Calculated properties

PBE predicts that Nb5TaN6 (P3m1, No. 156) has a heat of formation of -0.8 eV per atom.

PBE predicts that Al2BiLuO6 (P4/mmm, No. 123) (external pressure of 2.5 GPa) has a volume of 10 A^3/atom.

LDA gives NbTaP2 (Pmm2, No. 25) (uniaxial strain ε = +0.5% along [100]) an electronic density of states near the Fermi level (within about 0.2 eV) of 0.192 states/eV per atom, an energy relative to the unstrained structure of 0.253 meV per atom and a uniaxial tensile stress (negative in compression) of 1.128 GPa.

PBE predicts that Ba2TiNbO6 (P4/mmm) (+2% biaxial strain in the (001) plane) has a volume of 14 A^3/atom.

LDA predicts that a two-dimensional (2D) nanosheet of caesium selenide (Cs2Se) has an average in-plane Young's modulus Y_2D of 9.76 N/m.

PBE+D3(BJ) predicts that Sc2SSeTe (R3m, No. 160) has a directionally averaged hole effective mass (harmonic mean) of 0.254 m0.

r²SCAN predicts that SrMgVO4 (I4mm) (at 15 GPa) has a net magnetic moment μ of 0.1 μB/atom.

PBEsol gives cubic Laves phase Rh2Gd a net magnetic moment μ of 2.3 μB/atom. Measurements on Rh2Gd (Fd-3m) find a saturation moment per atom of 2.343 μB (magnetisation in fields up to 50 kOe).

PBEsol predicts that gadolinium monoxide (GdO) (R3m, No. 160) has a net magnetic moment μ of 0.0 μB/atom.

LDA (VWN) gives cubic lithium bismuthide (uniaxial strain ε = -2.25% along [111]) a directionally averaged hole effective mass (harmonic mean) of 0.188 m0.

PBEsol predicts that TiSnBa2O6 (P4/mmm, No. 123) (under biaxial strain of -1.5% in the (110) plane) has an ε_zz (z normal to the (110) plane) of 1.054 %.

PBE gives AuCu3-type Sn3Y a volume of 26 A^3/atom.

PBEsol predicts that silver(I) sulfide (Ag2S) (Cmcm, No. 63) (under biaxial strain of +1.2% in the (100) plane) (remark: without LO-TO splitting) has a top zone-centre optical mode of 300 cm^-1.

PBEsol gives Sn2GeSiO8 (C2, No. 5) a lattice parameter along the a axis of 7.040 angstrom, a b of 7.028 angstrom, a unit-cell edge length c of 7.669 angstrom, a volumetric mass density of 4.080 g cm⁻³, an average distance from each atom to its closest neighbor of 1.741 angstrom and a lattice angle β of the conventional cell of 90.37 degrees.

PET-OMat-S (machine-learned potential) predicts that Cd4SeTe3 (R3m, No. 160) has a volume of 35 A^3/atom.

r²SCAN predicts that elpasolite cesium lithium yttrium chloride (uniaxial strain ε = +1% along [110]) has a volume of 29 A^3/atom. As measured, unstrained Cs2LiYCl6 (Fm-3m) has a volume of 28.82 Å³/atom (diffraction).

PBE predicts that W2Ge (Ibam) has a volume of 16 A^3/atom.

PBEsol predicts that GaAlIn3P5 (Cm, No. 8) has a calculated band gap E_g of 1.1 eV.

PBE gives Al3As2PO12 (C2) (-1.6% uniaxial strain along [001]) a longest O–X distance (X = first-shell neighbor) of 1.768 angstrom and a mean transverse normal strain of 0.388 %.

r²SCAN predicts that Sn6SSe3Te2 (C2/m) (+2.4% biaxial strain in the (001) plane) has a longest Te–X distance (X = first-shell neighbor) of 3.279 angstrom and an ε_zz (z normal to the (001) plane) of -2.153 %.

PBEsol gives SnHfS4 (Imma, No. 74) a heat of formation of -1.1 eV per atom.

PBEsol+U gives FeZnC2O6 (R-3, No. 148) a net magnetic moment μ of 0.4 μB/atom.

B3LYP predicts that hafnium titanate (HfTiO4) (P-421m, No. 113) (under biaxial strain of -2.4% in the (110) plane) has a calculated direct band gap of 4.318 eV.

PBE predicts that RhCo (R-3m) has a net magnetic moment μ of 1.2 μB/atom.

PBEsol predicts that cubic BaZrO3 (Pm-3m) (-1.2% uniaxial strain along [001]) has a volume of 15 A^3/atom. Experimentally, unstrained BaZrO3 (Pm-3m) has a volume of 14.73 Å³/atom (diffraction).

r²SCAN gives Sn2CaSrO6 (Fm-3m, No. 225) (external pressure of 2.5 GPa) (remark: doubtful) a directionally averaged hole effective mass (harmonic mean) of 1.022 m0.

LDA predicts that IrMn4Li7O12 (C2, No. 5) has a net magnetic moment μ of 0.6 μB/atom.

r²SCAN predicts that Hg2ZnTe3 (Imm2) has a heat of formation of -0.3 eV per atom.

GFN1-xTB (tight binding) gives Ru3IrO8 (Cmmm) (-1% biaxial strain in the (010) plane) a volume of 11 A^3/atom.

SevenNet-l3i5 (machine-learned potential) gives GeZrN2 (R-3m, No. 166) a G_VRH of 26.32 GPa, a VRH Young's modulus of 75.41 GPa, an elastic constant C11 of 319.5 GPa, an elastic constant C12 of 164.2 GPa, an elastic constant C13 of 142.8 GPa and an elastic constant C33 of 201.3 GPa.

optB88-vdW predicts that β-gallia has a volume of 11 A^3/atom. As measured, it has a volume of 10.44 Å³/atom (273 K, diffraction).

MS2 predicts that a sheet of WSSe has a calculated direct band gap of 1.823 eV.